Computed values

When a substitutional bismuth impurity at the antimony site (BiSb) in α-cesium antimony chloride (P321, No. 150) (1 of 4 replaced) is calculated with GGA-PBEsol, the calculated largest eigenvalue gap in the neighborhood of the Fermi level is 2.269 eV and the calculated occupied-unoccupied gap is 2.269 eV. As measured, undoped Cs3Sb2Cl9 (P321) has an optical gap of 2.86 eV (single crystal, 295 K, UV-vis absorption edge).

We ran PET-OMat-S (machine-learned potential) on the CoFe₄(101̄1) surface (R3̄m, No. 166) (t_film = 6.2 Å) and found that its surface formation energy is 2.6 J/m².

When a substitutional sulfur impurity at the oxygen site (SO) in wurtzite zinc oxide (P6₃mc, No. 186) (1 of 18 replaced) is calculated with PBE+D4, the calculated largest eigenvalue gap in the neighborhood of the Fermi level is 0.712 eV and the calculated occupied-unoccupied gap is 0.712 eV. When undoped ZnO (P63mc) is measured, the band gap is 3.4 eV (298 K).

When a sheet of Zn2NCl (R3m) (2 layers) is calculated with PET-OMAD-S+D3(BJ) (machine-learned potential), the cleaving energy is 0.5 J/m².

When CsO₃Cl (R3m, No. 160) is calculated with HSE06@PBE, the calculated electronic band gap is 7.0 eV.

When a substitutional niobium impurity at the molybdenum site (NbMo) in MoSiC₂ (P4̄m2, No. 115) (1 of 8 replaced) is calculated with r²SCAN, the density of states within about 0.4 eV of the Fermi energy is 0.615 states/eV per atom.

When the In₄NP₃(112̄0) surface (R3m, No. 160) (t_film = 10.2 Å) is calculated with GGA-PBEsol, the E_vac − E_VBM is 5.1 eV.

We ran PW91+U on a substitutional magnesium impurity at the manganese site (MgMn) (site 2 of 2) in NbMn₃Li₂O₈ (C2/m, No. 12) (1 of 6 replaced) (remark: doubtful: the moment doesn't fit the electron count, so bands are partly filled on this k-mesh) and found that its total spin moment ms of the cell is 11.29 μ_B and its highest spin moment of any atom is 3.730 μ_B.

When Al₆P₅As (R3, No. 146) is calculated with PET-OMAD-S (machine-learned potential), the ΔHf is -0.5 eV per atom.

We ran r2SCAN0 on O substituting for Br in K4Br3Cl (Im-3m) (1 in 12) and found that its calculated occupied-unoccupied gap is 4.959 eV, its total spin moment ms of the cell is 1 μ_B and its highest spin moment of any atom is 0.972 μ_B.

We ran PBE+D3(BJ) on a neutral S vacancy (next to 3 Nb) in MoNbS4 (P-6m2) (24-atom cell, from the pure elements) and found that its energy of formation is 2.8 eV.

We ran GGA-PBE on HfZr3Si4S4 (I4mm) (remark: doubtful) and found that its Voigt–Reuss–Hill shear modulus is 83.18 GPa, its Young's modulus (Voigt–Reuss–Hill average) is 204.4 GPa, its Poisson's ratio from the Hill-averaged bulk and shear moduli is 0.229, its longitudinal wave velocity of the polycrystalline aggregate is 6.489 km/s, its polycrystalline transverse sound velocity is 3.847 km/s and its θD from elastic constants is 492.8 K.

When the t-hafnium oxide(100) surface (t_film = 8.8 Å) is calculated with GGA-PBE (remark: doubtful: it includes the strain energy of another functional's geometry), the surface formation energy is 1.5 J/m².

When a substitutional copper impurity at the cobalt site (CuCo) in NiPdCoFe (Pmmm, No. 47) (dopant: Cu, 12.5%) is calculated with GGA-PBEsol, the density of states within about 0.4 eV of the Fermi energy is 0.806 states/eV per atom, the spin polarization near EF is -55.62 %, the total spin moment ms of the cell is 42.35 μ_B and the highest spin moment of any atom is 2.877 μ_B.

We ran PBE+D3(BJ) on CdZn4S3Te2 (R3m) and found that its calculated electronic band gap is 0.3 eV.

We ran GGA-PBE on ordered In₀.₅Al₀.₅P₀.₅Sb₀.₅ (P3m1, No. 156) and found that its density of states within about 0.4 eV of the Fermi energy is 0.118 states/eV per atom.

When HfSc₂SrGe₂ (I4mm, No. 107) is calculated with LDA, the calculated electronic band gap is 0.0 eV.

When a substitutional antimony impurity at the germanium site (SbGe) (site 5 of 15) in ordered Sn₀.₀₆₂₅Ge₀.₉₃₇₅ (P3m1, No. 156) (1 of 45 replaced) is calculated with r2SCAN+D3(BJ) (remark: doubtful: it includes the strain energy of another functional's geometry), the substitutional energy is 0.9 eV.

We ran GGA-PBEsol on a (111)-oriented film of cobalt disilicide (CoSi₂) (approx. thickness 9 Å, Ta instead of the outermost Si) and found that its avg. NN distance rNN is 2.313 angstrom, its thickness between the outermost atoms is 8.064 angstrom and its separation between a replacement atom and the closest atom in the rest of the thin film is 2.371 angstrom.

We ran r²SCAN on Ge₅Sn₇ (Pmm2, No. 25) (remark: doubtful) and found that its density of states within about 0.4 eV of the Fermi energy is 0.072 states/eV per atom.

We ran B3LYP on ordered Sn₀.₅Si₀.₅S₂ (P4̄m2, No. 115) and found that its calculated largest eigenvalue gap in the neighborhood of the Fermi level is 2.756 eV and its calculated occupied-unoccupied gap is 2.756 eV.

We ran GGA-PBEsol on NbTi₂Hf₂N₅ (Imm2, No. 44) and found that its ΔHf is -1.7 eV per atom.

When Sr₂BaNa₃P₃ (Amm2, No. 38) is calculated with PBE+D3, the atomic volume is 26 Å^3/atom.

We ran r2SCAN+D3(BJ) on a sheet of WMoS4 (Pmmn) (2 layers) and found that its E_vac − E_VBM is 5.6 eV.

We ran HSE06@PBE on the AlInO₃(101̄0) surface (P6₃/mmc, No. 194) (t_film = 8.5 Å) and found that its calculated minimum direct band gap is 3.160 eV.

We ran r²SCAN on the (001) surface of Ti4VCN4 (Immm) (14.9 Å film) and found that its density of states within about 0.2 eV of the Fermi energy is 0.382 states/eV per atom.

When the (010) surface of HfSiO4 (Cmmm) (13.0 Å film) is calculated with GGA-PBEsol, the E_vac − E_VBM is 7.3 eV.

When C substituting for N in HfWN2 (P-6m2) (1 in 18) is calculated with WC (remark: doubtful: it includes the strain energy of another functional's geometry), the substitutional energy is 1.0 eV.

When Ag3TaSe4 (P-43m) is calculated with PET-OMat-S (machine-learned potential), the compression modulus is 20 GPa.

When Bi substituting for Se in TiSnS3Se (P3m1) (1 in 4) is calculated with r²SCAN, the calculated largest eigenvalue gap in the neighborhood of the Fermi level is 0.282 eV and the calculated occupied-unoccupied gap is 0.000 eV.

We ran PBE+D3(BJ) on a 2D slab of ordered BiSbSe₁.₅Te₀.₅S (Pm, No. 6) (layer count 2) and found that its avg. NN distance rNN is 2.814 angstrom, its thickness between the outermost atoms is 16.80 angstrom and its mean layer spacing is 9.576 angstrom.

We ran rev-vdW-DF2 on a sheet of BN (P-6m2) (4 layers) and found that its cleaving energy is 0.4 J/m².